Computed values

r²SCAN+D4 run on Bi2S3 [P21/m] finished: hole effective mass mh* harmonically averaged over directions = 0.708 m_e, median energy of optical transitions = 3.631 eV
HSE06 run on α-cristobalite SiO2 [No. 92] finished: calculated minimum direct band gap = 7.402 eV, VRH shear modulus G = 44.09 GPa, polycrystalline Young's modulus (Hill) = 68.32 GPa, single-crystal elastic constant C11 = 59.88 GPa, single-crystal elastic constant C12 = 3.09 GPa, single-crystal elastic constant C13 = -7.58 GPa [expt.: shear modulus 39.1 GPa (low cristobalite), Young's modulus 65.2 GPa (Hill average of Brillouin-scattering elastic constants), C11 59.4 GPa (single crystal, Brillouin scattering), C12 3.8 GPa (Brillouin scattering), C13 -4.4 GPa (single crystal, Brillouin scattering); SiO2 (P42/mnm): optical gap 8.75 eV (single crystal, 290 K, optical absorption threshold)]
GLLB-SC run on hexagonal delafossite ScCuO2 finished: CBM effective mass = 0.74 m_e
GAM run on Cu3PS4 [No. 215] finished: calculated E_gap = 0.34 eV
WC run on CdInSbSe [No. 160] finished: single-crystal elastic constant C44 = 15.43 GPa, Poisson's ratio from the Hill-averaged bulk and shear moduli = 0.333, vL (polycrystal) = 3.548 km s⁻¹, vt (polycrystal) = 1.776 km s⁻¹, θD from elastic constants = 187.0 K
r²SCAN+rVV10 run on gamma-TiAl, uniaxial [110] strain of +2.25% finished: density of states within about 0.2 eV of the Fermi energy = 0.819 states/eV per atom, average electron speed at the Fermi level = 3.994 10⁵ m/s, strain energy Es = 3.563 meV atom⁻¹, uniaxial stress (tension positive) = 3.294 GPa
PET-OMat-S (machine-learned potential) run on W2MnRu3 [P4/mmm] (remark: not the ground state) finished: lowest optical phonon frequency at Γ (imaginary shown as negative) = 78.77 1/cm
PBEsol+SOC run on C4H24Cl2N8NiO8Te4 [No. 2] finished: magnetization M = 0.02 μB per atom
SevenNet-0 (machine-learned potential) run on VFe2C [No. 33], uniaxially strained by -2.25% along [100], zero transverse strain finished: strain energy Es = 4.753 meV atom⁻¹, uniaxial stress (tension positive) = -6.856 GPa
HSE06 run on HfTaTeSSe2 [No. 6], under biaxial strain of +1.2% in the (001) plane finished: calculated E_gap = 0.00 eV
LDA run on CS2 [No. 60] finished: hole effective mass mh* harmonically averaged over directions = 1.480 m_e
r2SCAN run on MnCo7 [No. 229] finished: E_form = -0.10 eV per atom
HSE06 run on Zr2SnP [No. 194] (remark: doubtful: it includes the strain energy of another functional's geometry) finished: E_form = -1.09 eV per atom
HSE06 run on Ag4Zn2TiGeTe8 [C2] finished: calculated minimum direct band gap = 1.315 eV
OFR2 run on Cr2CN [No. 51] finished: density of states within about 0.4 eV of the Fermi energy = 0.533 states/eV per atom, energy relative to the ordered P-6m2 structure = 6.685 meV atom⁻¹
PBEsol run on CsKNa2Cd4P4 [No. 107] finished: average volume per atom = 25.5 Å3/atom
N12 run on Ni5CuAl4 [No. 123] finished: E_form = -0.60 eV per atom
HSE06 run on InGaZnO4 [No. 160], strained +4.5% in shear between [11-20] and [1-100] finished: calculated E_gap = 2.94 eV [expt.: unstrained InGaZnO4 (phase not stated): band gap 3.4 eV]
PBEsol run on Lu5Se4S [No. 139], under biaxial strain of -1% in the (001) plane finished: calculated E_gap = 0.00 eV
r²SCAN+rVV10 run on InCuBi2O2S2 [No. 115], using the LiCuBi2O2S2 cell parameters finished: calculated E_gap = 0.00 eV
PBEsol+SOC run on FeIn2 [Fddd] (remark: not the ground state) finished: density of states within about 0.2 eV of the Fermi energy = 0.889 states/eV per atom, maximum site-projected spin moment = 2.110 μ_B, max. abs. orbital moment on a single atom = 0.132 μ_B
HSE06 run on BaP3 [No. 14] finished: calculated minimum direct band gap = 2.231 eV, median energy of optical transitions = 4.847 eV
PBEsol run on Co3IrNi2 [No. 10] (remark: without LO-TO splitting) finished: highest Γ-point phonon frequency = 291 1/cm
r2SCAN run on Hf4MnRh3 [No. 123], uniaxially strained by +2.4% along [110], zero transverse strain (remark: doubtful) finished: strain energy Es = 7.922 meV atom⁻¹
rSCAN run on SrBi2Se6 [P-31m] finished: density of states within about 0.2 eV of the Fermi energy = 0.474 states/eV per atom
vdW-DF-C09 run on Ti4In2Sn5Ge [No. 8] (remark: doubtful: it includes the strain energy of another functional's geometry) finished: E_form = -0.21 eV per atom
PBEsol run on Ce3Pt4Ge2Si2 [No. 71], at a pressure of 6 GPa finished: cell length a = 3.891 Å, cell length b = 4.144 Å, cell length c = 24.91 Å, ρ = 11.59 g/cm^3, mean nearest-neighbor separation = 2.565 Å, shortest Ge–X distance (X in the first shell) = 2.415 Å
SevenNet-0 (machine-learned potential) run on Hf6WSi [No. 200] finished: VRH shear modulus G = 31.96 GPa, polycrystalline Young's modulus (Hill) = 88.46 GPa, single-crystal elastic constant C11 = 173.7 GPa, single-crystal elastic constant C12 = 103.7 GPa, single-crystal elastic constant C44 = 30.10 GPa, Poisson's ratio from the Hill-averaged bulk and shear moduli = 0.384
rev-vdW-DF2 run on Au3CuSn3 [No. 148] (remark: doubtful: it includes the strain energy of another functional's geometry) finished: E_form = -0.07 eV per atom
r²SCAN+D3(BJ)-ATM run on Li2SnF6 [P321], -1% biaxial strain in the (10-10) plane (remark: doubtful: the cell may not be fully relaxed) finished: CBM effective mass = 0.77 m_e
PET-MAD-S 1.6 (machine-learned potential) run on Sn3Ge5Si6 [No. 8] finished: average volume per atom = 23.8 Å3/atom
PBEsol run on BaSrY2O5 [P-1], +1.5% biaxial strain in the (001) plane finished: average volume per atom = 16.6 Å3/atom